Calculated properties

Sc2AlTi2N3 (P63/mmc), double counting: following, bands: r2scan, kelvin: 600, wavelength: 633 | r2SCAN+DMFT at 600 K with no U on the anions, paramagnetic, from the conductivity under 0.5 eV | plasma energy of the conductivity under 0.5 eV by DMFT: 3.26 eV
antifluorite dipotassium monoxide | HSE | calculated least direct gap: 3.66 eV
HoFe₂Al (Pmma, no. 51) | r²SCAN (remark: 4f moments left out; the magnetic order is undecided) | net magnetic moment: 1.1 μB per atom
Zn₃Mo₂O₉ (P2₁/m, no. 11) | r²SCAN | formation energy: -1.9 eV per atom
(0001)-oriented 1T-niobium(IV) selenide surface | r2SCAN+rVV10 | work function: 5.1 eV [experimental value: NbSe2 (P63/mmc): work function = 5.9 eV]
tetradymite-type Hf₂PTe₂ | r2SCAN+rVV10 | shear modulus: 30 GPa | Young's modulus: 74 GPa
(001)-oriented Ti₃BiTe surface (P2₁/m, no. 11) | r²SCAN | work function: 3.7 eV
monoclinic aluminum orthoniobate | G₀W₀@r2SCAN (with r2SCAN's spin-orbit coupling added) | calculated least direct gap by G0W0 with spin-orbit coupling: 6.28 eV | calculated excess of the least direct gap over the band gap by G0W0 with spin-orbit coupling: 0.22 eV
Tb3Ga8 (C2/m) | r²SCAN | formation energy: -0.6 eV per atom
betaII-lithium zinc orthosilicate | r²SCAN | electronic permittivity: 2.86 | lowest optical vibration at Γ: 112 cm⁻¹ | highest vibration at Γ, with the longitudinal shift: 993 cm⁻¹ | mean frequency of the polar vibrations: 353 cm⁻¹
CuNbTe₂ (P2₁/m, no. 11) | the Boltzmann equation for a metal (r2SCAN, scaled by Ziman's formula, with PBEsol's spin-orbit correction) | phonon-limited resistivity at 77 K by Ziman's formula in r2SCAN, with any correction for spin-orbit coupling: 24.49 μΩ cm
chalcopyrite CuBSe₂ | r2SCAN+rVV10 | density: 5.77 g/cm³ | energy above competing phases: 33 meV/atom | cohesive energy: 4.15 eV/atom
Y₂Ir₅P₂ (P4/mmm, no. 123) | r²SCAN | volume: 16 Å³ per atom
GaSiP (R3m, no. 160) | r²SCAN | bulk modulus: 89 GPa
LaCuS2 (P21/c), (11-1) surface | r²SCAN | surface energy: 0.5 J/m²
Sm(OH)₂Br (P2₁/m, no. 11) | HSE06+D3 (remark: 4f moments left out) | net magnetic moment: 0.0 μB per atom
BaCu₂SiS₄ (I222, no. 23) | r2SCAN+rVV10 | density: 4.02 g/cm³ | energy above competing phases: 48 meV/atom | cohesive energy: 4.51 eV/atom
(11-20)-oriented MgCdTe₂ surface (R3m, no. 160) | r2SCAN+rVV10 | ionization potential: 5.8 eV
Ba₂AlGe₂ (Ibam, no. 72) | r²SCAN | calculated band gap: 0.0 eV
Hg2Sn2Sb3As (C2) | HSE | calculated band gap: 0.0 eV
Hf₂AlN MAX phase (P6₃/mmc, no. 194), spin-orbit: if heavy | the Boltzmann equation for a metal (r2SCAN, scaled by Ziman's formula, with PBEsol's spin-orbit correction) | phonon-limited resistivity at 77 K by Ziman's formula in r2SCAN, with any correction for spin-orbit coupling: 2.46 μΩ cm
TaCoP (Pnma) | r²SCAN | volume: 13 Å³ per atom
Bi₄Ta₂O₁₁ (P-1, no. 2) | r2SCAN with the gap of HSE06, with independent particles | film's extinction coefficient k at 532 nm: 0.00 | film's refractive index n at 532 nm: 2.42
MgZn₂Se₃ (Cc, no. 9) | r2SCAN+rVV10 | volume: 24 Å³ per atom
ZnBe₃Te₄ (P-43m, no. 215), carriers: holes | full matrix elements in PBEsol, on HSE06's bands | hole mobility from full matrix elements: 290 cm²/(V s)
NbSe₅ (C2/m, no. 12), no spin | rev-vdW-DF2 | volume: 23 Å³ per atom
(201)-oriented epsilon-iron monosilicide surface (P2₁3, no. 198), no spin | GGA-PBEsol | surface energy: 2.7 J/m²
BaHf(BO₃)₂ (R-3c, no. 167) | r²SCAN | density: 5.53 g/cm³ | energy above competing phases: -35 meV/atom | cohesive energy: 6.99 eV/atom
(01-12)-oriented TlSn₂Se₃ surface (P-3m1, no. 164) | r2SCAN+rVV10 | surface energy: 0.4 J/m²
Ho3Ni6In2 (Im-3m) | r²SCAN | bulk modulus: 100 GPa
(110)-oriented MgZn₃Te₄ surface (I-42m, no. 121) | r²SCAN | surface energy: 0.3 J/m²
HfH₂S (P-3m1, no. 164) | r2SCAN+rVV10 | shear modulus: 33 GPa | Young's modulus: 83 GPa